Calculated properties

formula, symmetry, system, method, remark, result, experimental value
Sc2Os, I4/mmm, compare: mixture, RPBE, -, volume in RPBE 20.90 Å³ per atom; formation energy in RPBE -0.376 eV per atom, -
YIrSi, Pnma, compare: mixture, RPBE, -, volume in RPBE 18.40 Å³ per atom; formation energy in RPBE -1.041 eV per atom, -
RbKBa5Nb8O26, P4/mmm, compare: mixture, RPBE, -, volume in RPBE 16.77 Å³ per atom; formation energy in RPBE -2.622 eV per atom, -
SrZn12, Fm-3c, compare: mixture, RPBE, -, volume in RPBE 17.81 Å³ per atom; formation energy in RPBE -0.170 eV per atom, -
La2MgSi2, P4/mbm, compare: mixture, RPBE, -, volume in RPBE 25.95 Å³ per atom; formation energy in RPBE -0.657 eV per atom, -
Ru5Si, P-62m, compare: mixture, RPBE, -, volume in RPBE 13.79 Å³ per atom; formation energy in RPBE -0.028 eV per atom, -
AgAl4O7, C2/m, compare: mixture, RPBE, -, volume in RPBE 11.07 Å³ per atom; formation energy in RPBE -2.284 eV per atom, -
Zr21Si6C6N22, P-3m1, compare: mixture, RPBE, -, volume in RPBE 11.97 Å³ per atom; formation energy in RPBE -1.214 eV per atom, -
K2HgSnS4, I-42m, compare: mixture, RPBE, -, volume in RPBE 29.65 Å³ per atom; formation energy in RPBE -0.652 eV per atom, -
Sn16OTe15, Im-3m, compare: mixture, RPBE, -, volume in RPBE 32.95 Å³ per atom; formation energy in RPBE -0.244 eV per atom, -
B2 NiGa, -, compare: structure, RPBE, -, volume in RPBE 12.77 Å³ per atom; formation energy in RPBE -0.332 eV per atom, "volume = 12.02 Å³/atom (diffraction), formation enthalpy = -89.7 kJ/mol (give or take 0.02, by high-temperature direct synthesis calorimetry)"
Ta6In3C4, P-6m2, compare: mixture, RPBE, -, volume in RPBE 15.29 Å³ per atom; formation energy in RPBE -0.395 eV per atom, -
MgHf4Nb6Sn4C8, P2/m, compare: mixture, RPBE, -, volume in RPBE 15.90 Å³ per atom; formation energy in RPBE -0.544 eV per atom, -
HfGe, Fm-3m, compare: mixture, RPBE, -, volume in RPBE 20.59 Å³ per atom; formation energy in RPBE -0.552 eV per atom, -
PaAl3, Pm-3m, compare: structure, RPBE, -, volume in RPBE 20.31 Å³ per atom; formation energy in RPBE -0.266 eV per atom, -
Cr17FeSi36, P4/mmm, compare: mixture, RPBE, -, volume in RPBE 12.11 Å³ per atom; formation energy in RPBE -0.315 eV per atom; largest moment on an atom in RPBE 1.01 μB, -
Sc16Ge11Te, P-4, compare: mixture, RPBE, -, volume in RPBE 21.14 Å³ per atom; formation energy in RPBE -0.806 eV per atom; largest moment on an atom in RPBE 0.00 μB, -
Nd3Ru4Ge13, Pm-3n, compare: mixture, RPBE, 4f levels left out, volume in RPBE 19.53 Å³ per atom; formation energy in RPBE -0.400 eV per atom, -
full-Heusler Fe2TiSi, -, compare: elements, RPBE, -, volume in RPBE 11.75 Å³ per atom; formation energy in RPBE -0.629 eV per atom, -